Simulation summary

ordered Ti₀.₇₅Zr₀.₂₅ (Pmm2, No. 25) was studied in optB88-vdW, where its atomic volume equals 18.6 A^3/atom.
Ga3In2N4Sb (Cm) was studied in r²SCAN, where its atomic volume equals 15.6 A^3/atom.
B₃GaP₄ (P3m1, No. 156) was studied in PBEsol, where its atomic volume equals 13.4 A^3/atom.
Within r2SCAN+D3(BJ), CsTiO₆I (P312, No. 149) (biaxially strained by -2% in the (0001) plane) is found to have an atomic volume of 16.8 A^3/atom.
Within LDA, scandium monogermanide (ScGe) (Cmcm, No. 63) (biaxially strained by +1.6% in the (001) plane) is found to have an atomic volume of 18.4 A^3/atom.
Within optB88-vdW, MoSi2C3 (P3m1) is found to have an atomic volume of 11.3 A^3/atom.
Within HSE06, HfNi2As2 (P-3m1) is found to have an atomic volume of 15.7 A^3/atom.
Within SG4, CsMgZn₃As₃ (Pmm2, No. 25) is found to have an atomic volume of 23.2 A^3/atom.
ordered Mg₀.₇₅Cd₀.₂₅Te (P4̄3m, No. 215) was studied in PET-OMat-S (machine-learned potential), where its atomic volume equals 35.0 A^3/atom.
ZnCo₃Al₂ (P4/mmm, No. 123) was studied in PET-OMat-S (machine-learned potential), where its atomic volume equals 11.7 A^3/atom.
CdHgZnS₃ (Imm2, No. 44) was studied in PET-OMAD-S (machine-learned potential), where its atomic volume equals 22.9 A^3/atom.
RbMg4P2As (P4/mmm) (+1.2% uniaxial strain along [100]) was studied in PBEsol+D3(BJ), where its atomic volume equals 23.5 A^3/atom.
Ca₂C₃ (Pnnm, No. 58) was studied in PBEsol+D3(BJ), where its atomic volume equals 16.1 A^3/atom.
BaMg₂S₃ (Immm, No. 71) was studied in MS1, where its atomic volume equals 23.3 A^3/atom.
NaB₂NbO₆ (R3̄, No. 148) was studied in MACE-MPA-0 (machine-learned potential), where its atomic volume equals 11.7 A^3/atom.
Within PBEsol, Rb₂AuCl (R3̄m, No. 166) is found to have an atomic volume of 37.6 A^3/atom.
Ba₂LaNbO₆ (I4/m, No. 87) (uniaxially strained by +1.6% along [100]) was studied in HSE06, where its atomic volume equals 16.1 A^3/atom. In the lab, unstrained Ba2LaNbO6 (C2/m) shows a volume of 15.61 Å³/atom (300 K, diffraction).
CSi₃ (P6̄m2, No. 187) was studied in MEAM (force field), where its atomic volume equals 15.1 A^3/atom.
CdHgZn2Te4 (Cm) (+2% uniaxial strain along [100]) was studied in HSE06, where its atomic volume equals 32.3 A^3/atom.
Within r2SCAN+SOC, PtCu₂Al₄ (Cmmm, No. 65) is found to have an atomic volume of 14.5 A^3/atom.
InGaB₃As₅ (Cm, No. 8) was studied in MACE-MPA-0 (machine-learned potential), where its atomic volume equals 18.2 A^3/atom.
BaRh₂Zn (R3̄m, No. 166) was studied in r2SCAN+D3(BJ), where its atomic volume equals 23.1 A^3/atom.
Within PBEsol, Fe₂Pt₂Ga (C2/m, No. 12) is found to have an atomic volume of 13.4 A^3/atom.
Within TPSS, Nb₅MoC₃N₃ (P3m1, No. 156) is found to have an atomic volume of 10.8 A^3/atom.